DFT results

monoclinic SrCa3Ru2Ga2 in #8 (+2.25% [010]/[100] shear strain) was studied in r2SCAN meta-GGA, where its density of states within about 0.4 eV of the Fermi level equals 0.638 states/eV per atom, its energy relative to the unstrained cell equals 0.905 meV/atom and its shear stress equals 0.412 GPa.
Within r2SCAN meta-GGA, cubic AgSbF6 in #225 (remark: doubtful) is found to have a mean distance from the Ag site to its 6 nearest neighbours of 2.404 Å.
Experimentally, MgGeO3 (Pbca) at ambient pressure has an optical gap of 5.68 eV (polycrystal, 295 K, diffuse reflectance). MgGeO3 in P21/m (at 1 GPa) was studied in r2SCAN meta-GGA, where its theoretical smallest direct gap equals 4.228 eV.
tetragonal Ta2Co2AlP in #122 was studied in HSE06 hybrid DFT, where its theoretical smallest direct gap equals 1.177 eV.
Within DFT-LDA, MgMnRu4Ga2 in P4/mmm (at 7.5 GPa) is found to have a density of states within about 0.2 eV of the Fermi level of 0.847 states/eV per atom, a spin polarisation near the Fermi level of 15.56 %, a largest spin moment on one atom of 2.237 μB, a magnetocrystalline anisotropy (positive for an easy axis) of 0.018 meV/atom, a magnetocrystalline anisotropy per volume (positive for an easy axis) of 0.230 MJ/m³ and an orbital moment of the most magnetic element of 0.040 μB.
tetragonal LiAgCrO4 in #82 (uniaxial [001] strain of +2.4%) was studied in HSE06 hybrid DFT, where its theoretical smallest direct gap equals 3.346 eV, its median energy of the optical transitions equals 7.569 eV, its energy relative to the unstrained cell equals 0.744 meV/atom and its uniaxial stress, positive in tension equals 0.639 GPa.
Within r2SCAN meta-GGA, monoclinic Sr2GaSiN in #11 is found to have a formation energy of -0.74 eV/atom.
Within r2SCAN meta-GGA, rhombohedral Al3Se2 in #166 is found to have a density of states within about 0.2 eV of the Fermi level of 0.283 states/eV per atom.
CaZrWO6 in P312 was studied in DFT-LDA, where its theoretical smallest direct gap equals 3.377 eV.
CaSnTi2O6 in P4mm was studied in r2SCAN+rVV10 (remark: doubtful), where its electron effective mass equals 0.90 m_e.
Within DFT (PBEsol), monoclinic Cu3Ni3Sn2 in #6 (biaxially strained by -1.2% in the (010) plane) is found to have a density of states within about 0.2 eV of the Fermi level of 0.469 states/eV per atom, an energy relative to the unstrained cell of 3.187 meV/atom and a mean in-plane stress, positive in tension of -3.243 GPa.
orthorhombic Hf2PdN in #63 was studied in SevenNet-l3i5 (machine-learned potential), where its volume equals 15.1 Å³/atom.
Within DFT (PBEsol), CsHg2InTe4 in I222 is found to have a bulk modulus of 14 GPa.
Ti6AlInN2 in P4/mmm was studied in PET-OMAD-S (machine-learned potential), where its volume equals 13.9 Å³/atom.
tetragonal Li2MnSiSe4 in #121 was studied in r2SCAN meta-GGA, where its electron effective mass equals 1.48 m_e.
Within r2SCAN meta-GGA, orthorhombic Ni8Al2P in #71 (uniaxial [100] strain of +2.4%) is found to have a longest distance from P to its first shell of neighbours of 2.408 Å and a mean transverse strain of -0.550 %.
Within PBEsol+DMFT, Hf2NiAl3 in R-3m is found to have a largest lasting moment of a d shell in the paramagnet of 0.077 μB, a largest instantaneous moment of a d shell of 1.021 μB and a mass enhancement of the quasiparticles of 1.061.
Within DFT-LDA, hexagonal NpPd3 in #194 is found to have a magnetic moment of 0.82 μB/atom.
monoclinic Ag2HgPbS2Te2 in #5 was studied in r2SCAN meta-GGA, where its volume equals 29.7 Å³/atom.
trigonal CdSnSeTe in #156 was studied in rVV10, where its lowest optical phonon at the zone centre (negative if imaginary) equals 12.18 cm⁻¹.
Within HLE16, orthorhombic Tl3AgH4 in #44 is found to have an electron effective mass of 0.32 m_e.
Within LAK, orthorhombic Co3Pt5 in #65 (non-spin-polarized) is found to have a density of states within about 0.4 eV of the Fermi level of 1.783 states/eV per atom.
Within MACE-MPA-0 (machine-learned potential), orthorhombic MnCoSi in #62 (uniaxial [010] strain of -2%) is found to have an energy relative to the unstrained cell of 1.548 meV/atom and a uniaxial stress, positive in tension of -1.937 GPa.
When unstrained PbCl2 (orthorhombic, Pnma) is measured, the band gap is 4.88 eV (298 K). cotunnite (PbCl2) (+1.5% [010]/[100] shear strain) was studied in evGW@r2SCAN, where its theoretical smallest direct gap equals 5.921 eV.